Task: estimate the GGA-PBE result for Ti4CN3 (space group Cmmm).
Answer: a 6.039 Å, lattice parameter b 8.547 Å and lattice parameter c 3.017 Å

Task: estimate the r²SCAN result for Nb2V2CN3 (space group Imm2).
Answer: a 2.887 Å, lattice parameter b 11.03 Å and lattice parameter c 4.968 Å

Task: estimate the GGA-PBEsol result for cadmium-site lithium (Li_Cd) in pyrochlore Cd2Ta2O7 (1 of 8 replaced).
Answer: a 10.42 Å, avg. dopant–NN distance (2 neighbors) 2.022 Å and relative change in volume per atom 0.632 %

Task: estimate the GGA-PBE result for PbSnS2 (space group R-3m).
Answer: a 4.185 Å and lattice parameter c 20.51 Å

Q: What does LDA give for NiCu3 (space group C2/m)?
A: The a is 4.262 Å, the lattice parameter b is 2.467 Å, the lattice parameter c is 8.205 Å, the ρ is 9.749 g/cc, the avg. NN distance r_NN is 2.453 Å and the average nearest-neighbor distance around Cu (CN = 12) is 2.470 Å.

Task: estimate the PBE+D3(BJ) result for ZrPtS2Se2 (space group Pm).
Answer: a 5.767 Å, lattice parameter b 3.665 Å, lattice parameter c 5.940 Å, ρ 6.725 g/cc, avg. NN distance r_NN 2.487 Å and cell angle beta (conventional cell) 90.90 °

Q: What does GGA-PBEsol give for aluminum-site manganese (Mn_Al) in Al2CoCu (space group P4/mmm) (25% Mn substitution)?
A: The a is 2.843 Å, the lattice parameter c is 5.922 Å, the avg. dopant–NN distance (14 neighbors) is 2.658 Å and the relative change in volume per atom is -0.366 %.

Q: What does GGA-PBE give for F substituting for O in stishovite (SiO2) (space group P42/mnm) (under -3.6% of biaxial strain in the (001) plane, 1 in 16)?
A: The a is 4.081 Å, the lattice parameter c is 2.833 Å, the avg. dopant–NN distance (3 neighbors) is 1.938 Å and the relative change in volume per atom is 3.070 %.

Task: estimate the GGA-PBEsol result for niobium-site molybdenum (Mo_Nb) in Ti2NbN3 (space group I4/mmm) (1 of 5 replaced).
Answer: a 3.017 Å, lattice parameter c 12.78 Å, avg. dopant–NN distance (6 neighbors) 2.157 Å and relative change in volume per atom -0.491 %

Q: What does GGA-PBEsol give for vanadium-site molybdenum (Mo_V) in LuVS4 (space group I4_1/amd) (1 of 6 replaced)?
A: The a is 8.731 Å, the lattice parameter c is 7.095 Å, the avg. dopant–NN distance (4 neighbors) is 2.179 Å and the relative change in volume per atom is 0.665 %.

Task: estimate the GGA-PBE result for AuGaPAs (space group R3m).
Answer: a 3.881 Å, lattice parameter c 20.75 Å, ρ 6.856 g/cc, avg. NN distance r_NN 2.425 Å and shortest nearest-neighbor distance 2.367 Å

Task: estimate the GGA-PBEsol result for oxygen-site fluorine (F_O) (1-fold site) in grattarolaite (Fe3PO7) (space group R3m) (1 of 21 replaced) (remark: not the ground state).
Answer: a 8.066 Å, lattice parameter c 6.974 Å, average distance from the dopant site to its nearest neighbor 1.634 Å and relative change in volume per atom 1.225 %

Q: What does r²SCAN+D3(BJ) give for tin-site bismuth (Bi_Sn) in Sn2GeSe6 (space group P-3m1) (1 of 8 replaced)?
A: The a is 3.766 Å, the lattice parameter c is 18.58 Å, the avg. dopant–NN distance (6 neighbors) is 2.807 Å and the relative change in volume per atom is 0.949 %.

Task: estimate the GGA-PBEsol result for InGaP2 (space group P3m1).
Answer: a 3.986 Å and lattice parameter c 6.593 Å

Q: What does PBE+D3(BJ) give for antimony-site tin (Sn_Sb) in BiSbSeTe2 (space group R3m) (14.3% Sn doping, +2.4% biaxial strain in the (0001) plane)?
A: The a is 4.346 Å, the lattice parameter c is 28.70 Å, the avg. dopant–NN distance (6 neighbors) is 3.033 Å and the relative change in volume per atom is -0.085 %.

Task: estimate the r²SCAN result for In2PAs (space group P3m1).
Answer: a 4.247 Å and lattice parameter c 20.81 Å

Q: What does r²SCAN give for Pd5CdSe (space group P4/mmm)?
A: The a is 4.033 Å and the lattice parameter c is 7.087 Å.
Experimentally, it has a = 4.006, c = 7.005 Å (powder XRD).

Q: What does r²SCAN give for chalcopyrite ZnGeAs2 (space group I-42d)?
A: The a is 5.682 Å and the lattice parameter c is 11.18 Å.
When it is measured, a = 5.672, c = 11.153 Å (chalcopyrite, 298 K).

Q: What does PBE+D3(BJ) give for SnSSe (space group P3m1)?
A: The a is 3.755 Å and the lattice parameter c is 17.87 Å.

Task: estimate the GGA-PBE result for nitrogen-site oxygen (O_N) (site 3 of 8) in ZrSi2N4 (space group Pm) (12.5% O substitution).
Answer: a 7.868 Å, lattice parameter b 3.030 Å, lattice parameter c 7.844 Å, average distance from the dopant site to its nearest neighbor 1.630 Å and relative change in volume per atom -1.023 %

Q: What does GGA-PBE give for zirconium-site titanium (Ti_Zr) in ZrTe (space group P-6m2) (5.56% Ti substitution)?
A: The a is 3.789 Å, the lattice parameter c is 3.880 Å, the avg. dopant–NN distance (6 neighbors) is 2.876 Å and the relative change in volume per atom is -0.592 %.

Q: What does GGA-PBEsol give for NaLiSb2Se4 (space group Cm)?
A: The a is 5.773 Å, the lattice parameter b is 5.732 Å and the lattice parameter c is 11.71 Å.

Task: estimate the GGA-PBEsol result for indium-site lead (Pb_In) (site 5 of 5) in Ni6CuIn5 (space group Pmm2) (10% Pb substitution).
Answer: a 4.242 Å, lattice parameter b 5.150 Å, lattice parameter c 8.915 Å, avg. dopant–NN distance (6 neighbors) 2.593 Å and relative change in volume per atom 0.659 %

Task: estimate the GGA-PBEsol result for In substituting for Si (site 2 of 2) in SnSi3O8 (space group C2) (1 in 6).
Answer: a 7.435 Å, lattice parameter b 7.382 Å, lattice parameter c 7.328 Å, avg. dopant–NN distance (4 neighbors) 2.013 Å and relative change in volume per atom 7.281 %

Task: estimate the GGA-PBEsol result for sulfur-site chlorine (Cl_S) in LaCuOS (space group P4/nmm) (1 of 8 replaced).
Answer: a 3.988 Å, lattice parameter c 8.487 Å, avg. dopant–NN distance (4 neighbors) 3.184 Å and relative change in volume per atom 3.960 %

Q: What does rVV10 give for molybdenum-site iron (Fe_Mo) (site 1 of 3) in WMo3S4Te4 (space group P3m1) (1 of 9 replaced)?
A: The a is 3.402 Å, the lattice parameter c is 26.54 Å, the avg. dopant–NN distance (6 neighbors) is 2.522 Å and the relative change in volume per atom is -0.326 %.

Task: estimate the GGA-PBEsol result for InAlN2 (space group I-42d) (biaxially strained by +1.2% in the ordered crystal's own (001) plane).
Answer: a 4.756 Å and lattice parameter c 9.064 Å

Task: estimate the GGA-PBEsol result for zirconium-site tantalum (Ta_Zr) (site 1 of 2) in Zr2GeSiO8 (space group I-4) (1 of 4 replaced).
Answer: a 4.806 Å, lattice parameter c 10.37 Å, avg. dopant–NN distance (8 neighbors) 2.157 Å and relative change in volume per atom -1.204 %

Q: What does GGA-PBEsol give for Bi substituting for Si (site 3 of 3) in Si3Ge3N8 (space group Pm) (1 in 6)?
A: The a is 7.954 Å, the lattice parameter b is 3.082 Å, the lattice parameter c is 8.022 Å and the avg. dopant–NN distance (4 neighbors) is 2.133 Å.

Task: estimate the GGA-PBEsol result for TiNbO4 (space group I-4m2).
Answer: a 3.902 Å, lattice parameter c 9.565 Å, ρ 4.671 g/cc, avg. NN distance r_NN 1.987 Å and shortest nearest-neighbor distance 1.987 Å

Q: What does GGA-PBE give for CuCo2S4 (space group Fd-3m)?
A: The a is 9.473 Å.
When it is measured, a = 9.477 Å (cubic).

Q: What does GGA-PBE give for iridium-site gold (Au_Ir) in TaIrCo2 (space group P4/mmm) (1 of 8 replaced)?
A: The a is 3.782 Å, the lattice parameter c is 3.697 Å, the avg. dopant–NN distance (12 neighbors) is 2.685 Å and the relative change in volume per atom is 0.573 %.